Calculated properties

Crystal, Symmetry, Theory, Remark, Energy of formation [eV per atom], experiment
cubic AlLaLi2, #225, DFT-PBE, -, -0.19, -
tetragonal YNaGe2O6, #123, DFT-PBEsol, -, -2.22, -
monoclinic Al3GaB2N6, #8, DFT (LDA), -, -1.27, -
KCuCl2, P4/mmm, DFT-PBEsol, doubtful: it includes the strain energy of another functional's geometry, -0.86, -
trigonal MoW3B8, #156, DFT-PBE, -, -0.37, -
tetragonal CrSr2SO6, #87, PBE+U, -, -2.28, -
trigonal LaBi2CuSe5, #156, rVV10, doubtful: it includes the strain energy of another functional's geometry, -0.69, -
cubic HfO2, #225, DFT (LDA), doubtful: it includes the strain energy of another functional's geometry, -3.93, HfO2 (phase not stated): formation enthalpy = -1140 kJ/mol
TiNbAl6, C2/m, optB88-vdW, -, -0.42, -
tetragonal In2O3, #115, r2SCAN+D4, -, -1.50, "In2O3 (cubic, Ia-3): formation enthalpy = -925.79 kJ/mol (298.15 K)"
orthorhombic NbKO3, -, DFT-PBE, -, -2.56, "formation enthalpy = -1336 kJ/mol (orthorhombic perovskite, powder, 298 K, oxide melt solution calorimetry with thermochemical cycle)"
rhombohedral Co3IrSi4, #146, DFT-r2SCAN, -, -0.51, -